DFT results

Formula	Symmetry	Case	expt.	Functional	Remark	Result
VW2S4Se2	Cm	-	-	DFT (PBE)	-	density of states at the Fermi level 0.426 states/eV per atom
Cu2NiPt	C2/m	-	-	DFT (PBEsol)	-	lattice constant a 8.540 Å; lattice constant b 2.628 Å; lattice constant c 4.404 Å; density 13.05 g/cm³; mean distance to the nearest neighbour 2.522 Å; β of the conventional cell 101.4 °
ZrSeTe	P-6m2	in the MoSeTe lattice	-	revTPSS	-	density of states within about 0.2 eV of the Fermi level 0.744 states/eV per atom
CoIrSi4	R-3m	at p = 1.5 GPa	-	r2SCAN meta-GGA	-	density of states within about 0.2 eV of the Fermi level 0.296 states/eV per atom
Mo4SSeTe6	Pm	-	-	MACE-MPA-0+D3(BJ) (machine-learned potential)	-	bulk modulus 44 GPa
Mo3WS3Te5	Pm	at p = 3 GPa	-	vdW-DF	-	calculated band gap 0.6 eV
GeSiC2	P-6m2	at p = 2 GPa	-	PBE+D3(BJ)	doubtful: the gap is so narrow that the bands may be crossed or inverted	calculated smallest direct gap 0.262 eV
Al2GaScN4	Pm	ε_biax = -0.8% in the (001) plane	-	mBJ	-	mean electron mass 0.38 m_e
CuAgTi2	P4mm	-	-	DFT (PBE)	-	density of states within about 0.2 eV of the Fermi level 0.603 states/eV per atom; mean Fermi velocity 3.755 10⁵ m/s
orthorhombic InS	Pnnm	ε_biax = -1.5% in the (001) plane	unstrained InS (Pnnm): volume = 23.29 Å³/atom (diffraction)	PET-MAD-S 1.6 (machine-learned potential)	doubtful: it relaxed to a cell whose proportions differ from the given one's by over 8%	volume 24 Å³/atom
CoRh6Mn	P-6m2	-	-	MACE-MPA-0 (machine-learned potential)	-	volume 14 Å³/atom
PtHfS2Se2	P2/m	-	-	GW (G₀W₀@PBE)	-	calculated smallest direct gap 1.316 eV
Sr2Bi2O4BrCl	Amm2	-2.25% biaxial strain in the (001) plane	-	DFT (PBEsol)	-	mean electron mass 0.67 m_e
LuS	P63/mmc	-	LuS (Fm-3m): volume = 18.85 Å³/atom (diffraction)	DFT (PBE)	-	volume 20 Å³/atom
TiN	-	ε_biax = +0.75% in the (001) plane	-	MEAM (force field)	-	lowest optical phonon at the zone centre (negative if imaginary) 436.7 cm⁻¹
SnTi2CaO6	Fm-3m	-	-	DFT (PBE)	-	mean electron mass 0.60 m_e